Calculations on Ge<sub>2</sub>N<sub>2</sub>O in Cmc2<sub>1</sub> with DFT (PBE) yield a computed band gap of 2.58 eV. With DFT (PBEsol), we obtain for an atomically thin sheet of lithium bromide (LiBr) a computed band gap of 5.31 eV. Calculations on W<sub>2</sub>SSe<sub>3</sub> in P3m1 (-1.5% uniaxial strain along [1-100], other dimensions held) with PBE+D3(BJ) yield a computed band gap of 0.80 eV. Calculations on bismuth aluminum oxide (BiAlO<sub>3</sub>) in I4/mcm with DFT-LDA yield a computed band gap of 1.28 eV. Calculations on titanium ruthenium telluride (TiRuTe) in F-43m with HSE06 hybrid DFT yield a computed band gap of 1.70 eV. Calculations on tantalum tungsten molybdenum phosphide (TaW<sub>2</sub>MoP<sub>4</sub>) in Pmm2 with DFT (PBE) yield a computed band gap of 0.00 eV. With PBE+SOC, we obtain for MgRh in Pm-3m (on the lattice of MgAg) a computed band gap of 0.00 eV. With HSE06@PBE, we obtain for beta-cristobalite SiO<sub>2</sub> in I-42d (+0.5% biaxial strain in the (001) plane) a computed band gap of 7.51 eV. Experimentally, unstrained SiO2 (quartz, P3121) has a band gap of 9.0 eV (approximate). Calculations on SnSi<sub>2</sub>Ge<sub>3</sub> in Imm2 (+1.2% biaxial strain in the (001) plane) with DFT (PBE) yield a computed band gap of 0.20 eV. With DFT (PBE), we obtain for lithium calcium aluminum fluoride (LiCaAlF<sub>6</sub>) in P312 a computed band gap of 7.59 eV. When LiCaAlF6 (P-31c) is measured, the optical gap is 10.7 eV (optical absorption edge). Calculations on HfSiO<sub>4</sub> in P-6m2 (-2% biaxial strain in the (10-10) plane) with HSEsol yield a computed band gap of 6.34 eV. In the lab, unstrained HfSiO4 (amorphous) shows a band gap of 6.0 eV. With DFT-LDA, we obtain for KNa2Cl3 in Immm (+3% uniaxial strain along [100], other dimensions held) a computed band gap of 4.78 eV. With HSE06 hybrid DFT, we obtain for CdB<sub>2</sub>HfO<sub>6</sub> in R-3 (at 6 GPa) a computed band gap of 6.12 eV. With DFT-LDA, we obtain for c-HfO<sub>2</sub> a computed band gap of 3.52 eV. In the lab, HfO2 (phase not stated) shows a band gap of 5.6 eV. Calculations on lead tin oxide (PbSnO<sub>3</sub>) in P4mm with GW (G₀W₀@PBE) yield a computed band gap of 1.91 eV. Experimentally, PbSnO3 (Fd-3m) has a band gap of 2.8 eV (powder, UV-vis diffuse reflectance). Calculations on NiF2 in P42/mnm (on the lattice of MnF2) with DFT (PBEsol) (remark: doubtful) yield a computed band gap of 0.96 eV. Experiment gives unstrained NiF2 (P42/mnm) a band gap of 9.0 eV. Calculations on Al<sub>2</sub>Ga<sub>4</sub>P<sub>5</sub>As in Cm (-2% biaxial strain in the (001) plane) with r2SCAN meta-GGA yield a computed band gap of 1.59 eV. Calculations on Ti<sub>2</sub>W<sub>2</sub>IrCu<sub>3</sub> intermetallic in I4mm with vdW-DF yield a computed band gap of 0.00 eV. Calculations on nickel cadmium aluminum arsenide (Ni<sub>3</sub>Cd<sub>3</sub>AlAs) in Pmm2 (at 5 GPa) with DFT (PBEsol) yield a computed band gap of 0.00 eV. Calculations on strontium scandium niobium oxide (Sr<sub>2</sub>ScNbO<sub>6</sub>) in I4/m with DFT (PBE) yield a computed band gap of 3.01 eV. Calculations on LaRu2Cd2B in P4/mmm with DFT-LDA yield a computed band gap of 0.00 eV. With DFT (PBE), we obtain for Ga<sub>3</sub>InB<sub>4</sub>O<sub>12</sub> in R32 (-0.8% biaxial strain in the (0001) plane) a computed band gap of 2.41 eV. Calculations on yttrium scandium vanadium oxide (YScV<sub>2</sub>O<sub>6</sub>) in P-3m1 (no spin) with DFT (PBEsol) yield a computed band gap of 0.00 eV. Calculations on Tl2TeCl6 in Fm-3m (+0.75% biaxial strain in the (001) plane) with DFT-LDA yield a computed band gap of 2.09 eV.